DFT results

hybrid DFT (HSE06) gives C11H14O8 (P2_1) a theoretical least direct gap of 5.84 eV and a theoretical band gap with spin-orbit coupling of 5.84 eV. hybrid DFT (HSE06) predicts that Tl3SbBr6 (P42/m) has a theoretical least direct gap of 2.85 eV, a theoretical band gap with spin-orbit coupling of 2.30 eV and a theoretical least direct gap with spin-orbit coupling of 2.48 eV. hybrid DFT (HSE06) gives CaCo3O(PO4)3 (P2_1/m) a theoretical least direct gap of 2.32 eV. hybrid DFT (HSE06) gives CoVO3 (P-1) a theoretical least direct gap of 2.76 eV. GW (G₀W₀@r²SCAN) gives CaSn2F6 (P-1) a theoretical least direct gap of 5.86 eV, a quasiparticle weight at valence top of 0.81, a quasiparticle weight at conduction bottom of 0.83, a theoretical band gap with spin-orbit coupling of 5.76 eV and a theoretical least direct gap with spin-orbit coupling of 5.84 eV. hybrid DFT (HSE06) predicts that Mn2SnF6 (C2/m) has a theoretical least direct gap of 4.14 eV and a theoretical band gap with spin-orbit coupling of 4.08 eV. hybrid DFT (HSE06) predicts that Li2MnNpO6 (R3) has a theoretical least direct gap of 2.77 eV. hybrid DFT (HSE06) gives BaNb2Xe5F22 (Fmmm) a theoretical least direct gap of 4.93 eV, a theoretical band gap with spin-orbit coupling of 4.59 eV and a theoretical least direct gap with spin-orbit coupling of 4.72 eV. hybrid DFT (HSE06) predicts that La3MgAlTe7 (P6_3) has a theoretical least direct gap of 2.20 eV, a theoretical band gap with spin-orbit coupling of 1.72 eV and a theoretical least direct gap with spin-orbit coupling of 1.90 eV. hybrid DFT (HSE06) predicts that C16H20N10O4S2Zn (P-1) has a theoretical least direct gap of 3.67 eV and a theoretical band gap with spin-orbit coupling of 3.67 eV. hybrid DFT (HSE06) predicts that IrSi3P3 (P21) has a theoretical least direct gap of 2.26 eV, a theoretical band gap with spin-orbit coupling of 1.98 eV and a theoretical least direct gap with spin-orbit coupling of 2.20 eV. As measured, IrSi3P3 (Cm) has a smallest direct gap of 1.8 eV (powder, diffuse reflectance). r²SCAN+rVV10 gives RbMnThS4 (P-1) a theoretical least direct gap of 0.48 eV and a theoretical band gap with spin-orbit coupling of 0.44 eV. hybrid DFT (HSE06) gives La3AuGeS7 (P63) a theoretical least direct gap of 2.76 eV, a theoretical band gap with spin-orbit coupling of 2.62 eV and a theoretical least direct gap with spin-orbit coupling of 2.63 eV. hybrid DFT (HSE06) predicts that BaMn2Fe4O11 (Cc) has a theoretical least direct gap of 2.54 eV. hybrid DFT (HSE06) gives K5NaO3 (C2/m) a theoretical least direct gap of 1.98 eV and a theoretical band gap with spin-orbit coupling of 1.95 eV. DFT (r2SCAN) gives Cm3AsS5Cl2 (Cc) a theoretical least direct gap of 2.49 eV.